Computed values

Within mBJ, anatase TiO2 (+0.8% biaxial strain parallel to (100)) is found to have a mean electron mass of 0.87 m_e. As measured, unstrained TiO2 (anatase, I41/amd) has an electron mass of 1 m_e (single crystal).
Al4PSb3 in Pmm2 (+1% biaxial strain in the (001) plane) was studied in DFT (r2SCAN), where its computed band gap equals 0.92 eV.
Within DFT (r2SCAN), ordered Sc0.75Al0.25N in P-43m (ε = +1.5% along [110], all other strain components zero) is found to have a mean distance to the nearest neighbour of 2.011 Å, a shortest distance from Sc to its first shell of neighbours of 2.104 Å and a longest distance from Sc to its first shell of neighbours of 2.120 Å.
TiSiC2 in P63mc was studied in mBJ, where its hole mass (harmonic mean over directions) equals 0.655 m_e.
CaH2O2 in P-3m1 was studied in revTPSS, where its mean electron mass equals 0.47 m_e.
Within PET-MAD-S 1.6+D3(BJ) (machine-learned potential), α-CsPbI3 (remark: without LO-TO splitting) is found to have a top optical phonon of 88 cm-1.
Within MACE-MPA-0 (machine-learned potential), LiCrS2 in C2/m (-0.8% biaxial strain parallel to (001)) is found to have a volume of 15.8 Å³/atom. In experiments on unstrained LiCrS2 (P-3m1), the volume is 15.57 Å³/atom (diffraction).
T′-Pr2CuO4 in I4/mmm was studied in DFT (PBE), where its volume equals 13.4 Å³/atom. Experimentally, Pr2CuO4 (I4/mmm) has a volume of 13.69 Å³/atom (diffraction).
Ru2MoSi6 in Immm was studied in PET-OMat-S (machine-learned potential), where its shear modulus (Hill average) equals 65.90 GPa, its Young's modulus (Hill average) equals 175.8 GPa, its Poisson's ratio (Hill average) equals 0.334, its longitudinal speed of sound in a polycrystal equals 6.429 km/s, its transverse speed of sound in a polycrystal equals 3.210 km/s and its elastic Debye temperature equals 450.7 K.
Within DFT (PBEsol), HfRuN2 in P-3m1 is found to have a density of states within about 0.2 eV of the Fermi level of 0.399 states/eV per atom.
BaIn in Pm-3m was studied in DFT (PBEsol), where its density of states within about 0.2 eV of the Fermi level equals 0.848 states/eV per atom and its mean Fermi velocity equals 4.891 10⁵ m/s.
SrHfO3 in R3m was studied in DFT (PBEsol), where its lattice constant a equals 5.801 Å, its lattice constant c equals 7.139 Å, its density equals 7.521 g/cm³ and its mean distance to the nearest neighbour equals 2.173 Å. In experiments on SrHfO3 (perovskite), the density is 7.74 g/cm³ (from unit-cell volume).